Calculated properties

1. WMoSe3Te [P3m1], -1.6% uniaxial strain along [0001]: PET-OMAD-S+D3(BJ) (machine-learned potential) average volume per atom 19.5 A^3/atom
2. Ag3Fe [Pm-3m]: EAM (force field) (remark: not the ground state) average volume per atom 16.0 A^3/atom
3. Ge3Si5 [Cmm2], +1.6% uniaxial strain along [010]: DFT-r2SCAN average volume per atom 21.2 A^3/atom
4. Ba2SrTi3O9 [Amm2], +2.4% biaxial strain in the (001) plane: rigid-ion Morse (force field) (remark: doubtful) average volume per atom 13.0 A^3/atom
5. FeNi [Cm], -2% isotropic strain within the (001) plane: DFT-PBE average volume per atom 11.1 A^3/atom; vs expt.: unstrained FeNi (P4/mmm): volume = 11.49 Å³/atom (diffraction)
6. V3Ta2CN4 [P3m1], +2.4% isotropic strain within the (10-10) plane: PET-OMat-S (machine-learned potential) average volume per atom 10.1 A^3/atom
7. TiPbO2Te [P4/mmm]: DFT-r2SCAN average volume per atom 18.6 A^3/atom
8. ordered Mg0.75Zn0.25O [R3m], +2% isotropic strain within the (0001) plane: DFT-PBE average volume per atom 10.1 A^3/atom
9. Sn2InCuP4 [I-4]: PET-OMAD-S (machine-learned potential) average volume per atom 23.1 A^3/atom
10. WNbCsO6 [Imma], +4.5% isotropic strain within the (100) plane: PET-OMat-S (machine-learned potential) average volume per atom 17.6 A^3/atom
11. ordered RuCl1.5Br1.5 [Amm2]: rev-vdW-DF2 average volume per atom 24.1 A^3/atom
12. Lu2La2Si3 [P-6m2], under 1.5 GPa: PET-OMAD-S (machine-learned potential) average volume per atom 28.8 A^3/atom